DFT results

Crystal, Symmetry, System, Functional, Remark, Result, experiment
CdZnS2, P3m1, +1% biaxial strain in the (0001) plane, PBEsol, -, calculated E_g (direct) 1.327 eV, -
tantalum pentoxide, "Cmmm, no. 65", "+4.5% biaxial strain in (001), no Poisson relaxation", PBE, -, avg. NN distance r_NN 1.995 Å; distance from oxygen to the closest atom in its first coordination shell 1.946 Å; longest O bond length in the first coordination shell 2.347 Å, -
Al₈Te₂Se₃S₃, "Cm, no. 8", "-2.25% biaxial strain in (100), no Poisson relaxation", r²SCAN+D3(BJ), -, avg. NN distance r_NN 2.399 Å; distance from aluminum to the closest atom in its first coordination shell 2.321 Å; longest Al bond length in the first coordination shell 2.598 Å, -
TaNbSi₄, "P2, no. 3", -, PBEsol, -, DOS within ~0.4 eV of E_F 0.306 states/eV per atom, -
TaCo₃, "Pm-3m, no. 221", in the TaRu₃ lattice, LDA, -, DOS within ~0.2 eV of E_F 1.089 states/eV per atom; ⟨v_F⟩ 1.988 10⁵ m/s; spin polarisation in the vicinity of the Fermi level -73.40 %; max. atomic spin moment m_s 0.756 μ_B, -
TaRu, "R-3m, no. 166", -, PBEsol, -, DOS within ~0.2 eV of E_F 1.170 states/eV per atom; ⟨v_F⟩ 4.297 10⁵ m/s, -
wurtzite GaN, P63mc, -, GFN1-xTB (tight binding), without LO-TO splitting, highest phonon wavenumber at q = 0 (without LO–TO splitting) 461 cm^-1, "highest zone-centre phonon 692 cm⁻¹ (300 K, inelastic x-ray scattering)"
In₆P₄AsSb, "Cm, no. 8", -, revPBE, doubtful: it includes the strain energy of another functional's geometry, formation energy per atom -0.22 eV atom⁻¹, -
cubic cesium cadmium chloride, -, -, r²SCAN+D3(BJ), -, calculated energy gap 2.49 eV, CsCdCl3 (P63/mmc): optical gap 4.75 eV (optical absorption)
K₂NaGaAs₂, "Ibam, no. 72", -, HSE06@PBE, -, calculated energy gap 1.41 eV, -
AuCu₂Sn, "Pmmn, no. 59", -, r2SCAN, -, atomic volume 15.7 Å³/atom, -
Pb₃CdTe₄, "R-3m, no. 166", -, WC, -, calculated energy gap 0.30 eV, -
MoMn₃O₈, "P2/m, no. 10", +1% biaxial strain parallel to (001), PBE, -, max. atomic spin moment m_s 2.373 μ_B; E(ε) − E(0) 1.464 meV atom⁻¹; average in-plane stress (σ_xx + σ_yy)/2 (tensile > 0) 2.613 GPa, -
titanium trifluoride, -, ultrathin sheet, r2SCAN, -, ionisation energy 5.25 eV, -
WMo3N4, P-3m1, -2% uniaxial strain along [1-100], LDA, -, atomic volume 9.6 Å³/atom, -
Ba₂CaOsO₆, "Fm-3m, no. 225", -, r2SCAN, -, DOS within ~0.2 eV of E_F 0.434 states/eV per atom; spin polarisation in the vicinity of the Fermi level 100 %; max. atomic spin moment m_s 0.949 μ_B, -